{"formula": "Al2GaN3", "sg": "I4/mmm", "xc": "PBEsol0", "calculated E_g [eV]": 4.63, "measured": "Al2GaN3 (alloy, P63mc): band gap 4.87 eV (film, optical transmittance and reflectance)"}
{"formula": "TiTaMoAl5", "sg": "P4/mmm, no. 123", "xc": "DFT (PBEsol)", "calculated E_g [eV]": 0.00}
{"formula": "ZrMo2 Laves phase", "case": "+2.4% equibiaxial strain in (001)", "xc": "DFT (PBE)", "calculated E_g [eV]": 0.00, "measured": "unstrained ZrMo2 (Laves, Fd-3m): band gap 0 eV (a metal, no gap)"}
{"formula": "Cd2SeS", "sg": "P-4m2, no. 115", "xc": "HSE06 hybrid DFT", "calculated E_g [eV]": 1.80}
{"formula": "zinc-blende mercuric telluride", "case": "at 8 gigapascals", "xc": "PBEsol0", "calculated E_g [eV]": 0.99, "measured": "HgTe (F-43m) at ambient pressure: band gap 0 eV (a semimetal, at an unstated temperature)"}
{"formula": "B2SbP", "sg": "P-4m2, no. 115", "xc": "DFT-LDA", "calculated E_g [eV]": 0.54}
{"formula": "AlRu", "sg": "P63/mmc, no. 194", "case": "in the AlCu lattice", "xc": "DFT (PBEsol)", "calculated E_g [eV]": 0.00, "measured": "unstrained AlRu (Pm-3m): band gap 0 eV (metallic, no gap)"}
{"formula": "cesium auride", "sg": "Pm-3m, no. 221", "case": "-1.2% equibiaxial strain in (110)", "xc": "HSE06@PBE", "calculated E_g [eV]": 0.96, "measured": "unstrained CsAu (CsCl type, Pm-3m): optical gap 2.6 eV (298 K)"}
{"formula": "CaC2-type barium peroxide", "case": "[110], [001] shear strain component = +3%", "xc": "DFT (PBEsol)", "calculated E_g [eV]": 2.10}
{"formula": "chalcopyrite copper indium telluride", "xc": "HSE06 hybrid DFT", "calculated E_g [eV]": 0.69, "measured": "band gap 1.0 eV"}
{"formula": "rock-salt lithium bromide", "sg": "Fm-3m, no. 225", "case": "at 10 gigapascals", "xc": "GW (G0W0 from PBE)", "calculated E_g [eV]": 7.66, "measured": "LiBr (NaCl structure, Fm-3m) at ambient pressure: band gap 7.6 eV"}
{"formula": "half-Heusler ScPdSb", "sg": "F-43m, no. 216", "xc": "HSE06 hybrid DFT", "calculated E_g [eV]": 0.50, "measured": "band gap 0.23 eV"}